crystal & symmetry & theory & calculated maximum gap around the Fermi energy [eV] & calculated ε(lowest unoccupied) − ε(highest occupied) [eV] & experiment \\
\hline
Mo1 Se4 W1 & P-1 & r2SCAN+rVV10 & 0.895 & 0.895 & Mo0.5W0.5Se2 (monolayer, P63/mmc): optical gap = 1.57 eV (monolayer, 300 K, photoluminescence) \\
perovskite potassium magnesium fluoride & - & r2SCAN & 8.337 & 8.337 & - \\